monoclinic InB$_{2}$N$_{3}$ (space group Cm) by PBE0@PBE => calculated smallest direct gap 4.388 eV
CuAu-ordered Ga$_{2}$PAs (space group P$\bar{4}$m2) by GW (G₀W₀@PBE) => calculated smallest direct gap 1.864 eV [measured: GaP0.5As0.5 (alloy, F-43m): smallest direct gap 2.04 eV (polycrystal, 1e+17 carriers per cm³, 300 K, electroreflectance)]
monoclinic Li$_{2}$Al$_{2}$Se$_{3}$Te (space group C2) by HSE06 => calculated smallest direct gap 3.519 eV
rock-salt KCl (space group Fm-3m) by GW (G₀W₀@PBE) => calculated smallest direct gap 8.117 eV [measured: band gap 8.7 eV]
orthorhombic InAl$_{3}$Sb$_{4}$ (space group Pmm2) by PBE => calculated smallest direct gap 0.725 eV
cubic Na$_{2}$Zn$_{3}$Te$_{4}$ (space group P$\bar{4}$3m), -0.5% (111) biaxial strain by HSE06@PBE => calculated smallest direct gap 1.892 eV
Al8Se7S (space group P3m1) by HSE06@PBE => calculated smallest direct gap 2.927 eV
tetragonal Cd$_{2}$SiO$_{4}$ (space group I4/mmm) by HSE06@PBE => calculated smallest direct gap 3.269 eV
tetragonal Ba$_{2}$SnTiO$_{6}$ (space group I4/mmm), same cell size and shape as Pb$_{2}$SnTiO$_{6}$ by AM05 => calculated smallest direct gap 2.976 eV
TiO2 (space group P42/nmc), on the lattice of HfO2 by PBE+U => calculated smallest direct gap 2.449 eV [measured: unstrained TiO2 (anatase, I41/amd): smallest direct gap 3.5 eV]
trigonal InGa$_{3}$S$_{4}$ (space group P3m1) by PBE+D4 => calculated smallest direct gap 1.280 eV
ScInN2 (space group R-3m), +1% biaxial strain in the (10-10) plane by PBE => calculated smallest direct gap 2.128 eV
monoclinic Sc$_{2}$HfSiO$_{7}$ (space group Cm) by PBE => calculated smallest direct gap 4.567 eV
rhombohedral InGa$_{4}$As$_{5}$ (space group R3m), P = 8 GPa by r2SCAN => calculated smallest direct gap 1.036 eV [measured: Ga0.8In0.2As (alloy, F-43m): band gap 1.13 eV (film, 300 K, direct, epitaxial single crystal on (100) GaAs, n = 1e17 to 1e18 cm-3, electroreflectance)]
trigonal W$_{4}$S$_{7}$Se (space group P3m1), +1% (0001) biaxial strain by LDA => calculated smallest direct gap 1.236 eV
Sc3InN4 (space group C2/m) by HSEsol => calculated smallest direct gap 2.385 eV
HgZn5Te6 (space group Cm), -3% biaxial strain in the (100) plane, other dimensions held by HSE06@PBE => calculated smallest direct gap 1.845 eV
tetragonal K$_{2}$PbSnCl$_{6}$ (space group P4/mmm) by HSE06@PBE => calculated smallest direct gap 1.749 eV
In4AlAs5 (space group Cm) by PBE (remark: doubtful: the gap is so narrow that the bands may be crossed or inverted) => calculated smallest direct gap 0.090 eV
tetragonal Sr$_{2}$HfZrO$_{6}$ (space group I4/m) by PBE0 => calculated smallest direct gap 6.298 eV
monoclinic La$_{2}$Lu$_{2}$N$_{3}$F$_{3}$ (space group Pm), +2% (001) biaxial strain by HSEsol => calculated smallest direct gap 3.037 eV
monoclinic BiSbS$_{3}$ (space group Cm) by HSEsol => calculated smallest direct gap 0.744 eV
tetragonal BaAl$_{2}$HfO$_{6}$ (space group P4/mmm), P = 6 GPa by HSE06@PBE => calculated smallest direct gap 4.366 eV
Rb3NbS4 (space group I-42m), on the lattice of Rb3NbSe4 by HSE06@PBE => calculated smallest direct gap 3.638 eV
tetragonal MgSiSb$_{2}$ (space group I$\bar{4}$2d) by GLLB-SC => calculated smallest direct gap 1.632 eV
triclinic K$_{2}$Li$_{8}$TaNbO$_{10}$ (space group P1), +1.6% (010) biaxial strain by LDA => calculated smallest direct gap 4.158 eV
GaInO3 (space group R32), +0.75% uniaxial strain along [0001] by HSE06@PBE => calculated smallest direct gap 3.333 eV [measured: unstrained GaInO3 (β-Ga2O3 type, C2/m): band gap 3.3 eV (approximate)]
Janus SnSSe (space group P3m1) by GW (G₀W₀@PBE) => calculated smallest direct gap 1.903 eV
half-Heusler TaFeSb by HSE06 => calculated smallest direct gap 2.355 eV
CaH$_{2}$O$_{2}$, 2D slab, ε$_{biax}$ = +3% in plane by HSE06@PBE => calculated smallest direct gap 5.333 eV
trigonal BNO$_{4}$ (space group P3$_{1}$21) by HSE06@PBE => calculated smallest direct gap 7.942 eV
3C-SiC (space group F-43m), -2.4% uniaxial strain along [001] by PBE0 => calculated smallest direct gap 6.522 eV [measured: unstrained SiC (3C, F-43m): smallest direct gap 6.0 eV (298 K)]